First-principles data

rutile MgF2 in P42/mnm by PET-OMat-S (machine-learned potential) → average lattice thermal conductivity at room temperature 17.82 W m-1 K-1, phonon thermal conductivity perpendicular to the c-axis at room temperature 14.78 W m-1 K-1, lattice thermal conductivity κL along c at room temperature 23.91 W m-1 K-1, average lattice thermal conductivity of the isotopically pure crystal at room temperature 18.08 W m-1 K-1; vs expt.: thermal conductivity 0.151 W/(cm K) (293 K), thermal conductivity 21 W/(m K) (single crystal, in the basal plane), thermal conductivity 0.21 W/(cm K) (single crystal, along c, at 273 or 293 K)
zinc-blende CdSe in F-43m by DFT-PBEsol → average lattice thermal conductivity at room temperature 8.562 W m-1 K-1, average lattice thermal conductivity of the isotopically pure crystal at room temperature 8.859 W m-1 K-1; vs expt.: CdSe (P63mc): thermal conductivity 9 W/(m K) (295 K)
zinc-blende AlP, +3% (001) biaxial strain by PET-OMAD-S (machine-learned potential) → average lattice thermal conductivity at room temperature 78.69 W m-1 K-1, phonon thermal conductivity perpendicular to the c-axis at room temperature 81.19 W m-1 K-1, lattice thermal conductivity κL along c at room temperature 73.70 W m-1 K-1, average lattice thermal conductivity of the isotopically pure crystal at room temperature 78.69 W m-1 K-1; vs expt.: unstrained AlP (F-43m): thermal conductivity 0.9 W/(cm K) (300 K); unstrained AlP (zincblende, F-43m): thermal conductivity 90 W/(m K) (298 K)
Bi2O2Se in I4/mmm by PET-OMAD-S (machine-learned potential) → average lattice thermal conductivity at room temperature 2.438 W m-1 K-1, phonon thermal conductivity perpendicular to the c-axis at room temperature 2.933 W m-1 K-1, lattice thermal conductivity κL along c at room temperature 1.447 W m-1 K-1, average lattice thermal conductivity of the isotopically pure crystal at room temperature 2.453 W m-1 K-1; vs expt.: thermal conductivity 1 W/(m K) (polycrystal, 295 K, measured total), thermal conductivity 1.74 W/(m K) (single crystal, in the basal plane, 300 K, frequency-domain thermoreflectance), thermal conductivity 0.92 W/(m K) (single crystal, along c, 300 K, frequency-domain thermoreflectance)
cubic Al4SbP3 in P-43m by PET-OMat-S (machine-learned potential) → average lattice thermal conductivity at room temperature 29.95 W m-1 K-1, average lattice thermal conductivity of the isotopically pure crystal at room temperature 30.48 W m-1 K-1
ZnAl2O4 spinel in Fd-3m, at 12 GPa by PET-OMat-S (machine-learned potential) → average lattice thermal conductivity at room temperature 32.71 W m-1 K-1, average lattice thermal conductivity of the isotopically pure crystal at room temperature 33.87 W m-1 K-1; vs expt.: ZnAl2O4 (Fd-3m) at ambient pressure: thermal conductivity 27.3 W/(m K) (ceramic, 97.0% dense, xenon flash)
LiZnP in F-43m by PET-OMat-S (machine-learned potential) → average lattice thermal conductivity at room temperature 7.478 W m-1 K-1, average lattice thermal conductivity of the isotopically pure crystal at room temperature 7.662 W m-1 K-1
magnesite (MgCO3) in R-3c, +0.5% (0001) biaxial strain by PET-MAD-S 1.6+D3(BJ) (machine-learned potential) → average lattice thermal conductivity at room temperature 17.29 W m-1 K-1, phonon thermal conductivity perpendicular to the c-axis at room temperature 17.12 W m-1 K-1, lattice thermal conductivity κL along c at room temperature 17.62 W m-1 K-1, average lattice thermal conductivity of the isotopically pure crystal at room temperature 17.74 W m-1 K-1; vs expt.: unstrained MgCO3 (magnesite, R-3c): thermal conductivity 5.83 W/(m K), thermal conductivity 5.83 W/(m K) (polycrystal, 298 K, average over crystal orientations)
trigonal BaMg2Sb2 in P-3m1, -0.8% (0001) biaxial strain by PET-OMAD-S+D3(BJ) (machine-learned potential) → average lattice thermal conductivity at room temperature 6.765 W m-1 K-1, phonon thermal conductivity perpendicular to the c-axis at room temperature 6.379 W m-1 K-1, lattice thermal conductivity κL along c at room temperature 7.538 W m-1 K-1, average lattice thermal conductivity of the isotopically pure crystal at room temperature 6.881 W m-1 K-1
c-BAs by PET-MAD-S 1.6 (machine-learned potential) → average lattice thermal conductivity at room temperature 1202 W m-1 K-1, average lattice thermal conductivity of the isotopically pure crystal at room temperature 1372 W m-1 K-1; vs expt.: thermal conductivity 1300 W/(m K) (zincblende, single crystal, 298 K)
wurtzite MgS by PET-OMAD-S (machine-learned potential) → average lattice thermal conductivity at room temperature 25.60 W m-1 K-1, phonon thermal conductivity perpendicular to the c-axis at room temperature 25.20 W m-1 K-1, lattice thermal conductivity κL along c at room temperature 26.40 W m-1 K-1, average lattice thermal conductivity of the isotopically pure crystal at room temperature 26.60 W m-1 K-1
α-quartz SiO2 in P3121 by PET-OMAD-S (machine-learned potential) → average lattice thermal conductivity at room temperature 5.851 W m-1 K-1, phonon thermal conductivity perpendicular to the c-axis at room temperature 4.462 W m-1 K-1, lattice thermal conductivity κL along c at room temperature 8.629 W m-1 K-1, average lattice thermal conductivity of the isotopically pure crystal at room temperature 5.863 W m-1 K-1; vs expt.: thermal conductivity 7.5 W/(m K) (quartz, 298 K, approximate), thermal conductivity 6.8 W/(m K) (α-quartz, single crystal, in the basal plane, 273 K), thermal conductivity 10 W/(m K) (quartz, single crystal, along c, 300 K)